* ordered Hf0.5Ti1.5NbN3 (P4/mmm, tetragonal): PET-OMat-S (machine-learned potential) incompressibility 267 GPa
* half-Heusler YPdBi (F-43m, cubic): r²SCAN incompressibility 87 GPa
* BaHgAsF (P4/nmm, tetragonal): SevenNet-l3i5+D3(BJ) (machine-learned potential) incompressibility 50 GPa
* SnPbSi6 (R3m, rhombohedral): PET-OMat-S (machine-learned potential) incompressibility 65 GPa
* MnFeCo3Pt3 (Pmmm, orthorhombic): PET-OMat-S (machine-learned potential) incompressibility 103 GPa
* LuB6 (Pm-3m, cubic): PBEsol incompressibility 178 GPa
* WO3 (P4/nmm): LAK incompressibility 156 GPa; vs expt.: WO3 (P21/c): bulk modulus 27 GPa
* tetragonal SnTiO3 (P4mm, tetragonal): PBEsol incompressibility 77 GPa; vs expt.: SnTiO3 (R-3): bulk modulus 23 GPa (synchrotron powder diffraction in a diamond anvil cell to 19 GPa)
* Ba3Ru2O7 (I4/mmm, tetragonal): MACE-MPA-0 (machine-learned potential) incompressibility 112 GPa
* InTe (P63/mmc): PBEsol+D3 incompressibility 30 GPa; vs expt.: InTe (I4/mcm): bulk modulus 28.7 GPa (high-pressure diffraction)
* Cu3Sn (P63/mmc, hexagonal): r2SCAN+D3(BJ) incompressibility 135 GPa; vs expt.: Cu3Sn (Pmmn): bulk modulus 113.8 GPa (ultrasonic pulse-echo)
* Ga2InN3 (Immm, orthorhombic): PET-MAD-S 1.6 (machine-learned potential) incompressibility 224 GPa
* NaAgH2O2 (Pma2, orthorhombic): PBEsol incompressibility 35 GPa
* BaMnIrAs2 (I-4m2): SevenNet-0 (machine-learned potential) incompressibility 55 GPa
* SnSi5 (P3m1, trigonal): GFN1-xTB (tight binding) incompressibility 76 GPa
* rock-salt PbTe (Fm-3m): PBE incompressibility 39 GPa; vs expt.: bulk modulus 39.76 GPa (NaCl-type, 298 K, adiabatic)
* LaSc4InN6 (C2/m, monoclinic): PET-OMAD-S (machine-learned potential) incompressibility 160 GPa
* CsCl-type NiZr: r²SCAN incompressibility 148 GPa
* MoTi2Al (Fm-3m, cubic): LDA incompressibility 169 GPa
* Pb3SnTe4 (Cmmm, orthorhombic): GFN1-xTB (tight binding) incompressibility 100 GPa
* Cs2HgSe (Fm-3m): PBEsol incompressibility 16 GPa
* Cu2ZnZrS4 (I-42m): PET-OMAD-S (machine-learned potential) incompressibility 82 GPa
* Pt3Al (Pm-3m, cubic): r²SCAN incompressibility 249 GPa
* Au2HgSn (P-6m2, hexagonal): MACE-MPA-0 (machine-learned potential) incompressibility 65 GPa